Computed values

Ca₂ZnNBi (space group P2₁/m, No. 11) / r2SCAN / lattice constant a 6.973 Å / lattice constant b 4.069 Å / lattice constant c 8.404 Å / density 5.409 g/cm³ / mean distance to the nearest neighbour 2.256 Å / β of the conventional cell 108.4 °
Ca₂Au₄AgGa₃ (space group P-4m2, No. 115), Al(Ga) defect (8-fold site), 16.7% Al doping / r2SCAN (remark: doubtful: differences from other cells or methods may come from unequal k-meshes, smearings or other settings) / lattice constant a 4.337 Å / lattice constant c 11.00 Å / mean distance from the doped site to its 8 nearest neighbours 2.866 Å / change in volume per atom 0.030 %
Pd₃Tl₂Se₂ (space group R-3m, No. 166) / r2SCAN / lattice constant a 5.848 Å / lattice constant c 15.09 Å [measured: a = 5.774, c = 14.781 Å (diffraction)]
Ta2Pd9Ni (space group P4/mmm) / r2SCAN / lattice constant a 3.911 Å / lattice constant c 11.63 Å
calcium subnitride (space group R-3m, No. 166), P(N) defect, 1/16 substitution / r2SCAN / lattice constant a 3.631 Å / lattice constant c 19.37 Å / mean distance from the doped site to its 6 nearest neighbours 2.703 Å / change in volume per atom 2.549 %
trilithium bismuthide (space group Cmcm, No. 63) / PBEsol / lattice constant a 4.743 Å / lattice constant b 8.212 Å / lattice constant c 8.428 Å / density 4.650 g/cm³ / mean distance to the nearest neighbour 2.737 Å / mean distance from Bi to its 11 nearest neighbours 2.934 Å [measured: Li3Bi (cubic, Fm-3m): density 4.98 g/cm³]
W₃Si₅C₈ (space group Pm, No. 6), Ge(C) defect (site 7 of 8), 1/16 substitution / r2SCAN / lattice constant a 5.754 Å / lattice constant b 3.140 Å / lattice constant c 10.51 Å / mean distance from the doped site to its 4 nearest neighbours 2.419 Å / change in volume per atom 4.448 %
C15 TaCr₂, Mo(Ta) defect, 12.5% Mo doping / r2SCAN / lattice constant a 6.878 Å / mean distance from the doped site to its 16 nearest neighbours 2.879 Å / change in volume per atom -0.669 %